## beta-FeB [Pnma, no. 62], (001) surface, film thickness 8.0 Å
optB86b-vdW results
remark: doubtful: it includes the strain energy of another functional's geometry
surface formation energy: 3.3 J m⁻²

## ordered Si$_{2.5}$Ge$_{0.5}$C$_{2}$ [I-4, no. 82]
PBE results
ΔE$_{f}$: 0.0 eV/atom

## Hf$_{4}$SeS$_{3}$Te$_{4}$, neutral Te vacancy (site 2 of 2) in a sheet, 36-atom cell, chemical potentials of the pure elements
MACE-MPA-0 (machine-learned potential) results
defect formation enthalpy ΔH$_{f}$: 1.6 eV

## CdZn4S5 [R3m], N substituting for S (site 2 of 5), 20% N
PBE results
calculated largest gap near E$_{F}$: 0.446 eV
calculated HOMO-LUMO energy gap ΔE$_{HL}$: 0.000 eV
experimental value: CdZn4S5 (alloy, F-43m): band gap = 3.25 eV (film, 190 nm, optical absorption)

## BiPO$_{4}$ [Cmcm, no. 63], (001) surface, film thickness 3.6 Å
HSE06@PBE results
electron affinity (EA): 3.6 eV

## MgCdZnTe$_{3}$ [P3m1, no. 156], neutral Cd self-interstitial, 24-atom cell, chemical potentials of the pure elements
r2SCAN results
defect formation enthalpy ΔH$_{f}$: 2.2 eV

## Pd [Fm-3m, no. 225], (111) surface, film thickness 17.9 Å
PBEsol results
DOS near E$_{F}$ (about ±0.2 eV): 2.172 states/eV per atom

## HfVO4 [Cmmm], (010) surface, 6.7 Å film
PBE results
E$_{vac}$ − E$_{F}$: 5.1 eV

## NiRu [P4/mmm, no. 123], (101) surface, film thickness 10.5 Å
PBEsol results
⟨d$_{NN}$⟩: 2.498 Å
vertical distance between the film's topmost and bottommost nuclei: 8.295 Å
separation of the closest pair of atoms: 2.456 Å

## TaW$_{2}$ [Fmmm, no. 69]
PBE results
DOS near E$_{F}$ (about ±0.2 eV): 0.444 states/eV per atom
⟨v$_{F}$⟩: 7.883 10⁵ m/s

## Co3Cu [Pm-3m]
PBEsol results
remark: doubtful: it includes the strain energy of another functional's geometry
mixing enthalpy (reference states: Cu and Co, both in space group Fm-3m): 119.4 meV per atom

## TiPtSi$_{2}$ [Pm, no. 6], Au dopant on a Pt site (site 2 of 4), 1 of 8 replaced
r2SCAN results
DOS near E$_{F}$ (about ±0.4 eV): 0.499 states/eV per atom

## ordered Al$_{0.75}$Ga$_{0.25}$P [Cm, no. 8], (010) surface, film thickness 3.9 Å
PBE results
ionisation energy: 5.9 eV

## Ca$_{3}$Au [Pnma, no. 62], (100) surface, film thickness 3.9 Å
PBEsol results
⟨d$_{NN}$⟩: 3.043 Å
vertical distance between the film's topmost and bottommost nuclei: 3.345 Å
separation of the closest pair of atoms: 2.950 Å

## La$_{4}$BiSb [I4mm, no. 107], Sn dopant on a Sb site, 1 of 5 replaced
PBEsol results
remark: doubtful: it includes the strain energy of another functional's geometry
substitution energy: 0.9 eV

## GaLuO$_{3}$ [Cm, no. 8]
PBE+D3(BJ) results
calculated largest gap near E$_{F}$: 1.976 eV
calculated HOMO-LUMO energy gap ΔE$_{HL}$: 1.976 eV

## TaSbNbAsO10 [Amm2]
LDA results
electron effective mass m*: 0.97 m0

## HfTiSe4 [Pc], (010) surface, 12.9 Å film
WC results
calculated E$_{g}$^dir: 0.650 eV

## LuB2, (11-20) film, about 10 Å thick
LDA results
calculated E$_{gap}$: 0.0 eV

## SnGeSe4 [P2/m], sheet, 1 layer
PBE+D3(BJ) results
ionisation energy: 5.7 eV

## ZrTaC$_{2}$ [R-3m, no. 166], (10-10) surface, film thickness 3.7 Å
SevenNet-0 (machine-learned potential) results
surface formation energy: 2.6 J m⁻²

## ScGa$_{2}$AlO$_{6}$ [R3, no. 146]
PBE results
mass density: 5.003 g/cm³
⟨d$_{NN}$⟩: 1.943 Å
a: 5.069 Å
lattice parameter c: 13.75 Å
average distance from Sc to its 6 nearest neighbors: 2.121 Å
average distance from Ga to its 6 nearest neighbors: 2.046 Å

## ordered Mg$_{0.25}$Cd$_{0.75}$O [Pm-3m, no. 221]
PBE results
mean atomic volume: 13 Å³ per atom

## LiHg3 [P63/mmc], (0001) surface, 9.4 Å film
rev-vdW-DF2 results
DOS near E$_{F}$ (about ±0.2 eV): 0.330 states/eV per atom